First-principles data

PBEsol gives KNi₂Se₂ in I4/mmm (-2% biaxial strain in the (001) plane) an a of 3.795 Å, a lattice parameter c of 13.19 Å, a mass density of 5.497 g/cm³, a mean nearest-neighbor separation of 2.532 Å, a d_min(Ni–first shell) of 2.339 Å and a largest Ni–ligand distance in the first coordination shell of 2.339 Å. Measurements on unstrained KNi2Se2 (I4/mmm) find a = 3.904, c = 13.443 Å (diffraction).
PBEsol predicts that L11 PtCu has a mass density of 15.94 g/cm³, a mean nearest-neighbor separation of 2.636 Å, an a of 2.707 Å, a lattice parameter c of 12.74 Å and a shortest Pt nearest-neighbor distance of 2.636 Å. Experimentally, PtCu (R-3m) has a = 2.7, c = 12.9 Å (L1_1 (rhombohedral, ordered)). Experimentally, PtCu (rhombohedral mineral, R-3m) has a density of 15.63 g/cm³ (calculated from X-ray cell).
PBE gives AuAlCr4S8 in F-43m (no spin) a calculated band gap of 0.64 eV.
HSE06 gives rutile CrO₂ in P4₂/mnm a calculated band gap of 0.00 eV.
PET-OMAD-S (machine-learned potential) gives BN in P6̄m2 (remark: doubtful: it includes the strain energy of another functional's geometry) a ΔHf of -1.36 eV atom⁻¹. In the lab, BN (hexagonal, P63/mmc) shows a formation enthalpy of -60.2 kcal/mol (298 K, fluorine combustion calorimetry).
rev-vdW-DF2 gives HfMoS₃Te in P3m1 (-1% biaxial strain in the (0001) plane) a calculated band gap of 0.00 eV.
PBEsol gives PtNi5Si3 in Amm2 (+2.4% biaxial strain in the (001) plane) a mass density of 8.947 g/cm³, a mean nearest-neighbor separation of 2.286 Å and an out-of-plane strain ε⊥ for the (001) orientation of -2.672 %.
PBEsol gives ScGa₂AlO₆ in R3 (-2% biaxial strain in the (0001) plane) an elastic strain energy of 12.02 meV per atom and a half-trace of the in-plane stress tensor (compression negative) of -9.648 GPa.
PBEsol gives In₂GaSb₂As in P3m1 a ΔHf of -0.10 eV atom⁻¹.
PBE predicts that InGaPAs in I2₁2₁2₁ has a ΔHf of -0.30 eV atom⁻¹.
HSE06@PBE predicts that InAl7N8 in P4/mmm has a calculated smallest direct gap of 5.001 eV.
PBE gives a 2D slab of Ga₃Se₂S an a of 3.761 Å, a b lattice parameter of 19.52 Å, a mean nearest-neighbor separation of 2.434 Å, a vertical distance between the top and bottom atoms of 4.933 Å, a d_min(Se–first shell) of 2.489 Å and a largest Se–ligand distance in the first coordination shell of 2.502 Å.
HSE06@PBE predicts that TaSbO5 in I4mm has a calculated smallest direct gap of 3.768 eV.
PBE predicts that Zn₄Se₂STe in Pm (+1.5% biaxial strain in the (010) plane) has an effective mass of electrons of 0.11 m_e.
vdW-DF predicts that YTaSe₂Te₂ in P6̄m2 has a density of states N(E) averaged over approximately EF ± 0.2 eV of 0.911 states/eV per atom.
PBEsol predicts that Ni₃Zn₃Ge₂ in Pmm2 (+1.12% shear strain between [001] and [010]) has a density of states N(E) averaged over approximately EF ± 0.2 eV of 0.388 states/eV per atom, an elastic strain energy of 0.243 meV per atom and a shear stress component of 0.545 GPa.